DFT results

| Formula | Symmetry | Case | Functional | Remark | Result | lab value |
|---|---|---|---|---|---|---|
| ReMoS3Se | No. 156 | +3% uniaxial strain along [1-100] | PBE+D3(BJ) | - | DOS within ~0.2 eV of EF 0.493 states/eV per atom; strain-induced change in total energy 7.718 meV per atom; stress along the uniaxial loading direction (positive for tension) 4.465 GPa | - |
| α-quartz SiO2 | P3221 | +1% biaxial strain in the (0001) plane, other dimensions held | DFT (PBEsol) | doubtful | hole effective mass (harmonic mean over directions) 3.320 m0 | - |
| CuMnSb | I-4m2 | +2.25% biaxial strain in the (110) plane | DFT (PBE) | - | DOS within ~0.4 eV of EF 0.397 states/eV per atom; maximum site-projected spin moment 3.865 μB | unstrained CuMnSb (F-43m): ordered moment = 3.8 μB (single crystal, for Mn, single-crystal neutron diffraction at low temperature) |
| HfO2 | No. 61 | - | r2SCAN meta-GGA | - | cell volume per atom 13.0 Å³/atom | volume = 11.04 Å³/atom (diffraction) |
| Sn3La5 | No. 193 | on the lattice of La5Pb3 | revPBE | - | DOS within ~0.4 eV of EF 1.099 states/eV per atom | - |
| Nb2EuO6 | No. 123 | +1% uniaxial strain along [001] | SevenNet-0 (machine-learned potential) | - | cell volume per atom 14.3 Å³/atom | - |
| HfSnPb2S6 | No. 38 | - | DFT-LDA | - | theoretical band gap 0.00 eV | - |
| wurtzite GaAs | - | +2.4% uniaxial strain along [11-20] | HSE06 hybrid DFT | - | theoretical band gap 0.76 eV | unstrained GaAs (cubic, F-43m): band gap = 1.4 eV (298 K) |
| Pb2Co2RuMn | No. 164 | +1.5% uniaxial strain along [1-100], other dimensions held | r2SCAN meta-GGA | - | magnetic moment 1.06 μB/atom | - |
| wurtzite ZnO | P63mc | +1.8% shear strain between [1-100] and [0001] | SevenNet-0 (machine-learned potential) | - | strain-induced change in total energy 0.437 meV per atom; tangential stress 0.627 GPa | - |
| PbHgSeTe | P3m1 | - | DFT (PBE) | doubtful | C11 39.34 GPa; C12 25.82 GPa; C13 27.47 GPa; C33 34.42 GPa; C44 -1.69 GPa | - |
| TaSSe | No. 164 | P-3m1 order with 10% unlike pairs | DFT (PBE) | doubtful: it includes the strain energy of another functional's geometry | ΔE relative to the P63mc configuration 0.257 meV per atom | - |